Q: What does DFT (r2SCAN) give for CaMgAg4 in P6/mmm?
A: The D(EF) is 0.39 per eV per atom.

Q: What does DFT (r2SCAN) give for CoFe3Ni2 in Cmmm?
A: The electron occupation of the 3d subshell per iron atom is 6.7, the occupied Fe 3d band center relative to the Fermi level is -3.34 eV, the electron occupation of the 3d subshell per cobalt atom is 7.8, the occupied Co 3d band center relative to the Fermi level is -2.67 eV, the electron occupation of the 3d subshell per nickel atom is 8.8 and the occupied Ni 3d band center relative to the Fermi level is -2.57 eV.

Task: estimate the r2SCAN shifted to the HSE06 gap result for Cs2Mo3O12Te in P6_3.
Answer: long-wavelength refractive index 2.11, ion-clamped dielectric constant 4.45, RI at 589 nm 2.19, Δn(λ → ∞) 0.003, birefringence at 589 nm 0.009 and Abbe number Vd 19
In experiments on it, the size of the birefringence is 0.184 (for light of 546.1 nm).

Task: estimate the DFT (r2SCAN) result for Eu2Mg17 in P63/mmc.
Answer: Eu 5d partial density of states at the Fermi level per eV per Eu atom 1.06 and Eu 4f partial density of states at the Fermi level per eV per Eu atom 0.40